At the r²SCAN level, Ba3ZnN2O [P4/mmm] shows a computed electronic band gap of 0.68 eV.
At the SOGGA level, RhCu$_{3}$Al$_{4}$ [P4/mmm, #123] shows a computed electronic band gap of 0.00 eV.
According to DD-RSH-CAM+SOC, NaLi$_{2}$BiI$_{6}$ [R3, #146] has a computed electronic band gap of 2.93 eV.
At the LDA level, SrAg$_{2}$GeS$_{2}$Se$_{2}$ [C2, #5] shows a computed electronic band gap of 0.00 eV.
According to HSE06, Ti$_{2}$SnS$_{5}$Se [P3m1, #156] has a computed electronic band gap of 0.31 eV.
At the optPBE-vdW level, Hf$_{3}$Mn$_{2}$In [Cmmm, #65] shows a computed electronic band gap of 0.00 eV.
At the GGA-PBEsol level, Ba2PbV6O18 [C222] shows a computed electronic band gap of 2.74 eV.
At the MN15 level, SnPbGe$_{2}$Si$_{8}$ [P1, #1] (biaxial ε$_{∥}$ = +1.2%, (010) plane) shows a computed electronic band gap of 1.71 eV.
According to r2SCAN+D4, RbK4CuO2Te [P4/mmm] has a computed electronic band gap of 1.40 eV.
At the evGW0@PBEsol level, Hf$_{2}$N$_{2}$Se [C2/m, #12] shows a computed electronic band gap of 1.33 eV.
According to GFN1-xTB (tight binding), 33R-carborundum (biaxial ε$_{∥}$ = -1.5%, (0001) plane) has a computed electronic band gap of 2.21 eV. Measurements on unstrained SiC (33R, R3m) find a band gap of 3.0 eV (4.2 K).
At the DD-r2SCANH level, α-caesium antimony chloride [P$\bar{3}$m1, #164] (in the Cs$_{3}$As$_{2}$Cl$_{9}$ lattice) shows a computed electronic band gap of 3.74 eV. When unstrained Cs3Sb2Cl9 (P-3m1) is measured, the optical gap is 2.86 eV (295 K, UV-vis absorption).